MnCoNi6 (P4/mmm) was studied in GGA-PBE, where its density of states within about 0.4 eV of the Fermi energy equals 1.170 states/eV per atom, its electron spin polarization in an energy window around E_F equals -50.54 % and its maximum local spin moment equals 3.296 Bohr magnetons.
Within optB88-vdW, Br on the S site (next to 2 Pd and 1 Pt) in monoclinic PtPdTe₂S₂ (Pm, no. 6) (site fraction 1/8) is found to have a density of states within about 0.4 eV of the Fermi energy of 0.389 states/eV per atom.
Measurements on BaCoO3 (P63/mmc) find an ordered moment of 0.53 μB (for Co, by neutron diffraction, on a powder). 2H-BaCoO₃ (P6₃/mmc, no. 194) was studied in LDA, where its density of states within about 0.4 eV of the Fermi energy equals 0.465 states/eV per atom, its electron spin polarization in an energy window around E_F equals -65.36 % and its maximum local spin moment equals 0.771 Bohr magnetons.
Within r²SCAN, a Zn substitutional in Al (site fraction 1/27) is found to have a density of states within about 0.4 eV of the Fermi energy of 0.337 states/eV per atom.
B on the Al site in γ-TiAl (with 25% boron) was studied in GGA-PBEsol, where its density of states within about 0.4 eV of the Fermi energy equals 0.802 states/eV per atom.
Within r²SCAN, a neutral vacant Sn site (site 3 of 4) in trigonal Sn₂GeSi (P3m1, no. 156) (cell size N_atoms = 32) is found to have a density of states within about 0.4 eV of the Fermi energy of 0.224 states/eV per atom.
Within r²SCAN, Pd on the Ni site (next to 4 Co, 4 Fe and 4 Ni) in tetragonal MnFeCo₃Ni₃ (P4mm, no. 99) (with 8.33% palladium) is found to have a density of states within about 0.4 eV of the Fermi energy of 0.729 states/eV per atom, an electron spin polarization in an energy window around E_F of -58.99 %, a total spin moment per cell of 55.07 Bohr magnetons and a maximum local spin moment of 3.523 Bohr magnetons.
Within r²SCAN, a neutral C vacancy in Ti4Cr2CN (P-3m1) (32-atom cell) is found to have a density of states within about 0.4 eV of the Fermi energy of 0.668 states/eV per atom, an electron spin polarization in an energy window around E_F of 13.48 %, a total spin moment per cell of 17.34 Bohr magnetons and a maximum local spin moment of 2.901 Bohr magnetons.
Within LDA, rhombohedral MgIn (R3̄m, no. 166) is found to have a density of states within about 0.4 eV of the Fermi energy of 0.383 states/eV per atom.
A sheet of Hf3TaS3Se5 was studied in GGA-PBE (remark: doubtful), where its density of states within about 0.4 eV of the Fermi energy equals 0.251 states/eV per atom.
Within WC, rock-salt NbC (Fm3̄m, no. 225) is found to have a density of states within about 0.4 eV of the Fermi energy of 0.360 states/eV per atom.
Mn on the W site in hexagonal WTiSi₂ (P6̄m2, no. 187) (site fraction 1/9) was studied in GGA-PBE, where its density of states within about 0.4 eV of the Fermi energy equals 0.542 states/eV per atom.
Within GGA-PBE, tetragonal TiLi (P4/nmm, no. 129) is found to have a density of states within about 0.4 eV of the Fermi energy of 0.755 states/eV per atom.
Within GGA-PBEsol, neutral antisite Co on the Pt sublattice in trigonal CoPtNi (P3m1, no. 156) (cell size N_atoms = 27) is found to have a density of states within about 0.4 eV of the Fermi energy of 1.208 states/eV per atom, an electron spin polarization in an energy window around E_F of -63.80 %, a total spin moment per cell of 25.99 Bohr magnetons and a maximum local spin moment of 1.822 Bohr magnetons.
A neutral vacant P site in rhombohedral InGaP₂ (R3̄m, no. 166) (cell size N_atoms = 28) was studied in GGA-PBEsol, where its density of states within about 0.4 eV of the Fermi energy equals 0.343 states/eV per atom.
Experimentally, MnO2 (P42/mnm) has an ordered moment of 2.34 μB (rutile, for Mn, neutron scattering). Within GGA-PBEsol, β-MnO2 (P42/mnm) is found to have a density of states within about 0.4 eV of the Fermi energy of 0.273 states/eV per atom and a maximum local spin moment of 2.162 Bohr magnetons.
Within r²SCAN+D3(BJ)-ATM, monoclinic NbWS₂Te₂ (Pm, no. 6) (remark: doubtful) is found to have a density of states within about 0.4 eV of the Fermi energy of 0.454 states/eV per atom.
A neutral vacant Ti site in cubic Ti₆AgAu (Fm3̄m, no. 225) (cell size N_atoms = 32) was studied in r²SCAN, where its density of states within about 0.4 eV of the Fermi energy equals 1.089 states/eV per atom, its electron spin polarization in an energy window around E_F equals 20.61 % and its maximum local spin moment equals 1.172 Bohr magnetons.
O on the C site in hexagonal Zr₂TaC (P6₃/mmc, no. 194) (with 25% oxygen) was studied in TPSS, where its density of states within about 0.4 eV of the Fermi energy equals 0.818 states/eV per atom.
Within GGA-PBEsol, Hg on the In site in rhombohedral InGaNAs (R3m, no. 160) (site fraction 1/7) is found to have a density of states within about 0.4 eV of the Fermi energy of 0.132 states/eV per atom.
A neutral O interstitial in ZrMoN2 (P-6m2) (32-atom cell) was studied in GGA-PBEsol, where its density of states within about 0.4 eV of the Fermi energy equals 0.439 states/eV per atom.
Ag on the Zn site in hexagonal LiZn₃ (P6₃/mmc, no. 194) (with 16.7% silver) was studied in LAK, where its density of states within about 0.4 eV of the Fermi energy equals 0.256 states/eV per atom.
A neutral vacant W site in hexagonal WP (P6̄m2, no. 187) (cell size N_atoms = 36) was studied in LDA, where its density of states within about 0.4 eV of the Fermi energy equals 0.401 states/eV per atom.
Within PBE+D3(BJ), trigonal ZrSeTe (P3m1, no. 156) is found to have a density of states within about 0.4 eV of the Fermi energy of 0.270 states/eV per atom.